DFT-r2SCAN run on monoclinic HLu2NbO6 [P21/c] finished: ΔEf = -3.2 eV/atom
r2SCAN+U run on Li2MnF5 [C2/c] finished: magnetic moment per atom = 0.0 μB per atom
DFT-PBE run on double perovskite Gd2MnO6Zn finished: ΔEf = -2.6 eV/atom
DFT-r2SCAN run on ScMoRe [Imma] finished: ΔEf = -0.2 eV/atom
DFT-r2SCAN run on rhombohedral LiMg3O5Sc [R3m] finished: shear modulus = 41 GPa, Young's modulus of elasticity = 108 GPa
r2SCAN+U run on triclinic Co2Li3O11P3 [P1] finished: cell volume per atom = 12 Å³ per atom
r2SCAN+U run on gamma-FeHO2 [Cmcm] finished: ΔEf = -1.4 eV/atom; vs lab value: formation enthalpy = -549.6 kJ/mol (powder, 298.15 K, acid-solution calorimetry)
DFT-HSE06 run on Sb2Te3 [C2/m] finished: theoretical minimum direct band gap = 0.66 eV
DFT-PBE run on cubic O4SiV2 [Fd-3m] finished: magnetic moment per atom = 0.0 μB per atom
r2SCAN+rVV10 run on CsAuCl3 [Pm-3m] finished: ΔEf = -1.3 eV/atom
r2SCAN+U+rVV10 run on trigonal Br6CsMnTi [P312] (remark: the magnetic order is undecided) finished: largest atomic magnetic moment = 4.55 μ_B, magnetization = 0.21 T, E(lowest non-FM order) − E(FM) = 0.0 meV per magnetic atom
DFT-r2SCAN run on tetragonal LaNTeZn [P4/nmm] finished: ΔEf = -0.9 eV/atom